First-principles data

| crystal | space group | case | functional | result | expt. |
|---|---|---|---|---|---|
| Hf4AsTe3 | P-6m2 | - | DFT (r2SCAN) | bulk modulus 112 GPa | - |
| K3VS4 | I-43m | - | hybrid DFT (HSE06) | calculated least direct gap 2.46 eV | - |
| MgTiNbSn | Pmmm | - | DFT (r2SCAN) | calculated band gap 0.0 eV | - |
| Sr2BN2Cl | Pnma | - | DFT (r2SCAN) | formation energy -1.7 eV/atom | - |
| KNaMo6Se6 | P-6 | - | DFT (r2SCAN) | volume 22 Å³/atom | - |
| AsCl5 | P-43m | - | r²SCAN+D4 | calculated band gap 1.7 eV | - |
| Ga2AsP | P3m1 | - | an optimally tuned hybrid with spin-orbit coupling | calculated band gap 1.6 eV | GaP0.5As0.5 (alloy, F-43m): band gap = 2.05 eV |
| AgHgO2 | P2_1/c | - | DFT (r2SCAN) | formation energy -0.3 eV/atom | - |
| WIr3 | Pm-3m | - | DFT-PBE | net magnetic moment 0.0 μB/atom | - |
| ScPd2Sb | Fm-3m | - | r²SCAN+rVV10 | density 9.01 g/cm³; cohesive energy 4.84 eV/atom; states at Fermi level 0.322 per eV per atom | - |
| kotulskite (PdTe) | - | compare: mixture | RPBE against the same mixture | energy in RPBE above the mixture of its competing phases 18 meV per atom | - |
| LiMnO2 | Pnma | - | r²SCAN+U+rVV10 | volume 9 Å³/atom | LiMnO2 (Pmmn): volume = 9.26 Å³/atom (diffraction) |